Calculated properties

| crystal | space group | system | functional | remark | result | expt. |
|---|---|---|---|---|---|---|
| Sc₇Y₃O₁₄ | No. 38 | - | r²SCAN | - | compression modulus 187 GPa | - |
| AlNaGeTe₄ | No. 82 | - | a fit to the RPA's screening (on r2SCAN's bands) | - | reciprocal screening length 1.09 Å⁻¹ | - |
| CuY₃SiSe₇ | No. 173 | - | r²SCAN | - | crystal density 5.45 g/cm³; energy relative to the most stable decomposition products -2 meV atom⁻¹; E_coh 4.75 eV per atom | density 5.565 g/cm³ (hexagonal, calculated from X-ray cell) |
| Al₃Ir₄CsSb | No. 129 | (001) surface | r2SCAN+rVV10 | - | work function Φ 1.92 eV | - |
| CrMgO₄ | No. 2 | - | r²SCAN | - | crystal density 2.80 g/cm³; E_coh 5.00 eV per atom | - |
| CrNb₂BC₂ | No. 63 | - | r²SCAN | - | crystal density 7.27 g/cm³; energy relative to the most stable decomposition products -5 meV atom⁻¹; E_coh 6.87 eV per atom; Fermi-level density of states 0.33 per eV per atom | - |
| CrCa₃N₃ | No. 176 | He interstitial defect (Heᵢ) | r²SCAN | - | change in total magnetization of the cell upon insertion of one He atom 2 μ_B | - |
| WTaLiO₆ | No. 146 | - | DD-r2SCANH with spin-orbit coupling | - | theoretical E_gap 4.86 eV | - |
| Zn2SnGeN4 | Pmn21 | - | DD-r2SCANH with spin-orbit coupling | - | theoretical E_gap 2.18 eV | - |
| SnNiLi | No. 194 | - | r2SCAN+rVV10 | - | mean atomic volume 15.0 Å³ per atom | - |
| Co₂Se₃ | No. 60 | - | r2SCAN+rVV10 | - | theoretical E_gap 0.00 eV | - |
| Zn₈MgAs₂Se₄S₂ | No. 44 | - | r2SCAN+rVV10 | - | crystal density 4.92 g/cm³; energy relative to the most stable decomposition products 78 meV atom⁻¹; E_coh 2.94 eV per atom | - |
| PtCd₂₃Se₂₄ | No. 2 | (010) surface | r²SCAN | perhaps lowered by a distortion | specific surface energy 0.42 J/m^2 | - |
| Sn₃MgAg₂Se₄S₄ | No. 12 | (111̄) surface | r²SCAN | - | specific surface energy 0.39 J/m^2 | - |
| RhCoTlO₄ | No. 59 | share: 10 | HSE06 with 10% exact exchange | - | band gap calculated using HSE06 with 10% Hartree–Fock exchange 0.00 eV | - |
| Ra₂Ba₂O₇ | No. 65 | - | r2SCAN+rVV10 | - | magnetization M 0.00 μB per atom | - |
| La₃NTe₃ | No. 62 | (100) surface | r²SCAN | - | VBM depth below vacuum 5.09 eV | - |
| TaZrC₂ | No. 141 | - | r²SCAN | - | G 207 GPa; tensile modulus 500 GPa | - |
| AuCu3-type Sn₃La | - | - | r²SCAN | - | compression modulus 59 GPa | bulk modulus 51.5 GPa (295 K, from elastic constants of the neutron phonon dispersion) |
| NaZn7Ge8As15Se | P1 | - | r²SCAN | - | crystal density 5.11 g/cm³; energy relative to the most stable decomposition products 55 meV atom⁻¹; E_coh 2.97 eV per atom | - |
| Sb₂AsSe | No. 8 | - | r2SCAN+D4 | - | G 14 GPa; tensile modulus 39 GPa | - |
| Al₂CsSbTe₂ | No. 115 | - | the study of doping limits (r2SCAN+rVV10, against HSE06's band edges) | - | p-type dopability limit above the valence band edge 0.13 eV; depth of the n-type pinning level below the bottom of the conduction band -0.04 eV; min(n-type doping limit below CBM, p-type doping limit above VBM) -0.04 eV | - |
| Co2Ru | Cmcm | - | r²SCAN | - | formation energy from the elements 0.19 eV per atom | - |
| SnThRbP₃ | No. 63 | elements: metals | r2SCAN+rVV10 | - | minimum site-exchange energy of two unlike atoms 2.85 eV | - |
| Ir₄Zr₂Li₃Te₁₂ | No. 10 | - | r2SCAN+D4 | - | mean atomic volume 25.3 Å³ per atom | - |
| IrNiNa₂O₆ | No. 146 | neutral missing O atom (V_{O}) | r2SCAN+U | - | change in net magnetic moment per vacancy 2 μ_B | - |
| ZrAg₂O₄ | No. 88 | - | r²SCAN | - | mean atomic volume 11.9 Å³ per atom | - |
| TaNi4IrBi2 | P4/mmm | - | r²SCAN | - | formation energy from the elements -0.20 eV per atom | - |
| Ag3Hg2Al3Te8 | P-4 | interstitial H | the study of a defect (r2SCAN+rVV10, against HSE06's band edges) | - | ΔH_f of the defect at E_F = E_VBM + E_g/2 in its most favorable growth limit 1.68 eV | - |
| Tb₄Gd₃CaN₈ | No. 166 | - | r²SCAN | - | compression modulus 156 GPa | - |
| FrCsS | Pnma | - | HSE06 | - | theoretical E_gap 2.76 eV | - |
| Al₁₂Zr | No. 148 | - | r²SCAN | - | formation energy from the elements -0.09 eV per atom | - |